First-principles data

Calculations on Sn2In2Te5 (P3m1) (P3m1 order with 36% unlike pairs) with rev-vdW-DF2 yield an energy of formation of -0.27 eV/atom. Calculations on Ga5NPAs3 (P1) (P1 order with 40% unlike pairs) with PET-OMat-S (machine-learned potential) yield an energy of formation of -0.27 eV/atom. With TM, we obtain for Bi3Se4 (R-3m) (-2% uniaxial strain along [0001]) a density of states within about 0.2 eV of the Fermi level of 0.379 states/eV per atom. With GGA-PBEsol, we obtain for tetragonal CaTiO3 (I4/mcm) (remark: doubtful) a hole mass (harmonic mean over directions) of 1.963 m_e. With GGA-PBEsol, we obtain for C15 PuNi2 (remark: doubtful: the cell is unstable against strain in DFT) a bulk modulus of 151 GPa. Calculations on Sn2Pt2S3Se5 (Pm) with rev-vdW-DF2 yield a calculated band gap of 0.00 eV. Calculations on ScGaO3 (P63/mmc) with GGA-PBEsol yield an energy of formation of -2.55 eV/atom. Calculations on V3Mo5 (P4/mmm) with PET-OMat-S (machine-learned potential) yield a bulk modulus of 227 GPa. With GGA-PBEsol, we obtain for hexagonal FeGe (P6/mmm) an energy of formation of -0.20 eV/atom. Calculations on LaPdAl (P-6m2) with SevenNet-0 (machine-learned potential) (remark: doubtful: it relaxed to a cell whose proportions differ from the given one's by over 8%) yield an energy of formation of -0.78 eV/atom. With MACE-MPA-0 (machine-learned potential), we obtain for PdFe5B2 (Immm) an energy of formation of -0.06 eV/atom. With OFR2, we obtain for LaCoSb (I41md) a density of states within about 0.2 eV of the Fermi level of 1.089 states/eV per atom. Calculations on Ni3Co4Pt3 (P3m1) with MACE-MPA-0 (machine-learned potential) yield a bulk modulus of 215 GPa. With HSE, we obtain for TaAu3 (I4/mmm) an energy of formation of 0.04 eV/atom. With PET-OMat-S (machine-learned potential), we obtain for La3NbO7 (Pnma) (+2.4% isotropic strain within the (100) plane) a volume of 16.0 Å³/atom. In experiments on unstrained La3NbO7 (Pnma), the volume is 14.94 Å³/atom (diffraction). Calculations on rhombohedral antimony(III) telluride (strained +2.25% in shear between [1-100] and [0001]) with rev-vdW-DF2 yield an energy relative to the unstrained cell of 1.438 meV/atom and a shear stress of 0.603 GPa.